DFT results

Mo3S2Se4, neutral vacant Mo site (Va_{Mo}) (next to 1 S and 5 Se) in a sheet, cell size N_atoms = 27 by HISS → calculated maximum gap around the Fermi energy 0.696 eV, calculated E_LUMO − E_HOMO 0.696 eV
AlAs6In5 (No. 146), neutral Al on the In site (Al_{In}) (site 1 of 3), 24-atom cell, μi = μi(pure element) by r²SCAN+rVV10 → energy of formation -0.46 eV
BeO (No. 223), neutral vacant Be site (Va_{Be}), cell size N_atoms = 48 by HSE12 → calculated maximum gap around the Fermi energy 4.746 eV, calculated E_LUMO − E_HOMO 2.087 eV, total spin moment per cell 2 μ_B, maximum spin magnetic moment on a single atom 0.406 μ_B; vs experiment: undoped BeO (P63mc): band gap = 10.6 eV
CdTe(100) surface (No. 62), 14.1 Å thick film by PBEsol+D3(BJ) → E_vac − E_CBM 4.92 eV; vs experiment: CdTe (F-43m): electron affinity = 4.2 eV
Mo3WRu10Cu2 (Imm2) by HSE → E_f 0.01 eV atom⁻¹
Fe3MgO4 (No. 221) by mBEEF → volume per atom 9.7 Å³/atom
NbO6SnTa(010) surface (No. 8), 7.7 Å thick film by mBEEF (remark: doubtful: it includes the strain energy of another functional's geometry) → surface energy σ 0.42 J/m²
MgSn3Zn2O6 (Cm), neutral Sn vacancy (site 3 of 3), 24-atom cell, from the pure elements by r²SCAN+rVV10 → energy of formation 4.59 eV
ramsdellite O2Ti (No. 62), Ti-site Au (Au_{Ti}), 1-in-8 replacement by PBE0 → calculated maximum gap around the Fermi energy 2.342 eV, calculated E_LUMO − E_HOMO 2.342 eV, total spin moment per cell 1 μ_B, maximum spin magnetic moment on a single atom 0.392 μ_B; vs experiment: undoped O2Ti (anatase, I41/amd): band gap = 3.2 eV
Al2Pd (No. 225), Al-site Sc (Sc_{Al}), 1-in-16 replacement by GGA-PBEsol → density of electronic states g(E) within roughly 0.4 eV on either side of the Fermi level 0.416 states/eV per atom
bct Sn(001) surface (No. 139), 21.9 Å thick film by GGA-PBEsol → density of electronic states g(E) within roughly 0.2 eV on either side of the Fermi level 0.526 states/eV per atom
RhY6Zn (No. 12), Zn-site Al (Al_{Zn}), 1-in-4 replacement by HSE → substitutional energy -0.08 eV
Co2AuSn (Pmmm), under +1% of biaxial strain in the (100) plane ({110} on the underlying tetragonal axes) by GGA-PBEsol → unit-cell parameter a 3.556 angstrom, unit-cell edge length b 3.956 angstrom, c 4.033 angstrom
RbGeF2Cl (P21/m), (010) surface, 15.0 Å film by HSE → calculated electronic band gap 4.68 eV
MgPbS2(11-20) surface (No. 166), 3.9 Å thick film by HSE → E_vac − E_VBM 5.89 eV
Mg2Pd4AuBi (R-3m), (11-20) surface, 9.1 Å film by HSE → work function φ 4.28 eV